First-principles data

Compound, Symmetry, Case, Method, Remark, Result, experiment
Sn2O3H2, R-3, -, r2SCAN+D3(BJ), "doubtful: the cells may differ in a second way, such as a distortion that only some of them made, so their differences needn't come from the stated change", hole mass (harmonic mean over directions) 1.498 m_e, -
hexagonal ordered Ru2Ge0.5Si0.5, P-6m2, -, DFT-PBEsol, -, net moment 0.19 μB per atom, -
trigonal Zn2PI, P3m1, -, r2SCAN+D3(BJ), -, hole mass (harmonic mean over directions) 0.285 m_e, -
trigonal FeMnTe2, P-3m1, -, DFT-PBE, -, density of states within about 0.2 eV of the Fermi level 0.592 states/eV per atom; spin polarisation near the Fermi level 6.65 %; largest spin moment on one atom 3.312 μB, -
hexagonal PdBi, P63/mmc, -, PET-OMat-S (machine-learned potential), -, volume 23.3 Å³ per atom, volume 22.04 Å³/atom (diffraction)
trigonal Pb2Mn2Cs2O7, P-3m1, -, PBE+U, -, net moment 0.46 μB per atom, -
orthorhombic AsSI, Pnma, "biaxial ε∥ = +2%, (001) plane", PET-OMat-S+D3(BJ) (machine-learned potential), -, volume 27.2 Å³ per atom, -
rhombohedral ordered Sn0.1Ge0.7Si0.2, R3m, -, GFN1-xTB (tight binding), -, volume 24.6 Å³ per atom, -
rhombohedral ordered InTe0.5Se0.5, R3m, -, PET-MAD-S 1.6+D3(BJ) (machine-learned potential), -, shear modulus (Hill average) 14.37 GPa; Young's modulus (Hill average) 36.57 GPa; elastic constant C11 61.85 GPa; elastic constant C12 19.97 GPa; elastic constant C13 12.55 GPa; elastic constant C33 37.20 GPa, -
CuGaSSe, Cc, +1.2% biaxial strain in the (100) plane, AM05+U, -, calculated band gap 1.08 eV, "unstrained CuGaSSe (I-42d): optical gap 1.92 eV (temperature not clearly stated, probably 77 K, absorption)"
monoclinic AlCl3, C2/m, "biaxial ε∥ = +0.75%, (001) plane", PBE+D3(BJ), -, calculated smallest direct gap 5.172 eV, -
tetragonal HfTiPb2O6, I4mm, -, DFT-PBE, -, energy of formation -2.45 eV per atom, -
hcp Ni, P63/mmc, -, CHGNet 0.3.0 (machine-learned potential), without LO-TO splitting, top optical phonon 290 cm⁻¹, -
wurtzite ZnS, -, under uniaxial strain of +2.25% in the [0001] direction, DFT (LDA), without LO-TO splitting, top optical phonon 338 cm⁻¹, "unstrained ZnS (F-43m): highest zone-centre phonon 277.5 cm⁻¹ (16 K, Raman scattering)"
Sc2Mn2N3Cl3, P-6m2, -, DFT-HSE06, -, largest spin moment on one atom 3.902 μB, -
fcc Ta, -, -, DFT-r2SCAN, -, density of states within about 0.2 eV of the Fermi level 1.105 states/eV per atom; mean Fermi velocity 5.829 10⁵ m/s, -
PtPdNi2Si4, Pm, +1.6% biaxial strain in the (010) plane, DFT-PBEsol, -, longest distance from Si to its first shell of neighbours 2.736 Å; strain normal to the (010) plane -2.096 %, -
Cr2F5, C2/c, -, DFT-r2SCAN, -, largest spin moment on one atom 3.003 μB, "ordered moment 3.59 μB (for Cr, the larger of two sites', assigned to Cr²⁺, at 2 K, by neutron diffraction, on a powder)"
trigonal Si3CSn2, P3m1, -, DFT (LDA), -, elastic constant C33 203.5 GPa; elastic constant C44 44.86 GPa; Poisson's ratio (Hill average) 0.262; longitudinal speed of sound in a polycrystal 5.703 km/s; transverse speed of sound in a polycrystal 3.240 km/s; elastic Debye temperature 395.3 K, -
orthorhombic TiKOSe, Pmm2, -, HSE03, -, net moment 0.25 μB per atom, -
tetragonal Ti2PbCaO6, P4/mmm, -, DFT-PBE, doubtful: it includes the strain energy of another functional's geometry, energy of formation -2.67 eV per atom, -
BaSrHf2O6, P4/mmm, -, DFT-PBE, -, lattice constant a 4.170 Å; lattice constant c 8.339 Å; density 7.764 g/cm³; mean distance to the nearest neighbour 2.248 Å, -
orthorhombic TiZr2Hf2N5, Immm, "biaxial ε∥ = -2%, (010) plane", DFT-PBEsol, -, "density of states within about 0.2 eV of the Fermi level 0.313 states/eV per atom; energy relative to the unstrained cell 19.91 meV/atom; mean in-plane stress, positive in tension -14.84 GPa", -
tetragonal ordered Cd0.5Hg0.5Te, P-4m2, -, DFT-PBE, -, lattice constant a 4.700 Å; lattice constant c 6.625 Å; density 6.447 g/cm³; mean distance to the nearest neighbour 2.872 Å, -